[PBE] Ta2AsP [Imm2], -1% biaxial strain in the (001) plane: atomic volume = 16.6 Å3/atom
[rigid-ion Morse (force field)] GeSi3O8 [P3m1, trigonal]: atomic volume = 17.9 Å3/atom
[MEAM (force field)] FeCoNi2 [Cm, monoclinic], biaxially strained by +1% in the (001) plane: atomic volume = 11.4 Å3/atom
[PBE] AuCuSn2 [P-3m1, trigonal], biaxially strained by -1.6% in the (10-10) plane: atomic volume = 21.2 Å3/atom
[PBE+D3] Bi3Sb [Pm, monoclinic], under uniaxial strain of +2.25% in the [001] direction: atomic volume = 35.1 Å3/atom
[SevenNet-0 (machine-learned potential)] BaNi2P2O8 [R-3, rhombohedral], biaxially strained by +1.5% in the (10-10) plane: atomic volume = 12.8 Å3/atom [measured: unstrained BaNi2P2O8 (R-3): volume 11.98 Å³/atom (173 K, diffraction)]
[r2SCAN] alpha-alane (aluminum hydride), biaxially strained by -1.6% in the (0001) plane: atomic volume = 8.1 Å3/atom [measured: unstrained AlH3 (Pnnm): volume 9.52 Å³/atom (293 K, diffraction)]
[PBE] Pb2HfSnO6 [I4/m, tetragonal], external pressure of 8 GPa: atomic volume = 13.6 Å3/atom
[rigid-ion Morse (force field)] ZrTi3O8 [P2, monoclinic], external pressure of 5 GPa: atomic volume = 10.7 Å3/atom
[PET-OMat-S (machine-learned potential)] sodium scandium tetrafluoride (NaScF4) [P-6, hexagonal]: atomic volume = 11.0 Å3/atom [measured: NaScF4 (P31): volume 12.50 Å³/atom (293 K, diffraction)]
[PBE] zinc telluride (ZnTe) [R3m, rhombohedral]: atomic volume = 29.5 Å3/atom [measured: ZnTe (F-43m): volume 28.08 Å³/atom (diffraction)]
[PBE] Pd2Ir2GeSi [P-6m2]: atomic volume = 14.4 Å3/atom
[PBE] TiWSn4 [Fdd2]: atomic volume = 22.0 Å3/atom
[SevenNet-0+D3(BJ) (machine-learned potential)] Hf3S4Se2 [Cm, monoclinic], biaxially strained by +0.5% in the (010) plane: atomic volume = 22.3 Å3/atom
[r2SCAN] Ba2CuTeSe6 [I4/m]: atomic volume = 28.7 Å3/atom
[PBE] Al3P3N8 [R-3m, rhombohedral]: atomic volume = 8.5 Å3/atom
[PBE] CsTlAs2F12 [P-1, triclinic], biaxially strained by -3.6% in the (001) plane: atomic volume = 17.1 Å3/atom
[PET-MAD-S 1.6 (machine-learned potential)] HfZrTa2O8 [Pm, monoclinic], under uniaxial strain of -1.5% in the [100] direction: atomic volume = 11.1 Å3/atom
[PBE] Mn5FeSn2 [Amm2, orthorhombic]: atomic volume = 13.8 Å3/atom
[MACE-MPA-0 (machine-learned potential)] Ag2PbTe3 [Cc, monoclinic]: atomic volume = 35.3 Å3/atom
[PET-OMat-S (machine-learned potential)] Ta2Si3C5 [R3m]: atomic volume = 12.0 Å3/atom
[PET-OMat-S (machine-learned potential)] L10 FeNi [P4/mmm, tetragonal], biaxially strained by -2% in the (001) plane: atomic volume = 11.0 Å3/atom [measured: unstrained FeNi (P4/mmm): volume 11.49 Å³/atom (diffraction)]
[rev-vdW-DF2] TiSi5C5Sn [P3m1, trigonal]: atomic volume = 12.4 Å3/atom
[PET-OMat-S (machine-learned potential)] Ga4AsSb3 [Cm, monoclinic], external pressure of 0.5 GPa: atomic volume = 28.1 Å3/atom
[PET-OMat-S (machine-learned potential)] YInN2 [P-3m1], at 8 GPa: atomic volume = 13.2 Å3/atom
[r2SCAN+rVV10] WMo2VTe8 [Pm]: atomic volume = 25.3 Å3/atom
[SevenNet-l3i5+D3(BJ) (machine-learned potential)] AgCuCl2 [P3m1, trigonal]: atomic volume = 21.8 Å3/atom
[r2SCAN] Pd4Au3Ag2Sn3 [P-3m1, trigonal], biaxially strained by +1.2% in the (11-20) plane: atomic volume = 17.8 Å3/atom
[GFN1-xTB (tight binding)] Ge3Si2C3 [Pm, monoclinic], biaxially strained by +2.4% in the (100) plane: atomic volume = 15.2 Å3/atom
[PBE] Sr2ScTaO6 [P4/mmm]: atomic volume = 13.5 Å3/atom
[PET-OMat-S (machine-learned potential)] SnZnO2 [Cm, monoclinic], external pressure of 12 GPa: atomic volume = 13.5 Å3/atom
[PBEsol] TaMnAl10 [P312, trigonal]: atomic volume = 15.1 Å3/atom